Simulation summary

WC-type NNb (pressurized to 7.5 GPa) was studied in DFT (LDA), where its volume equals 10.2 Å³/atom. As measured, NNb (P-6m2) at ambient pressure has a volume of 10.44 Å³/atom (diffraction).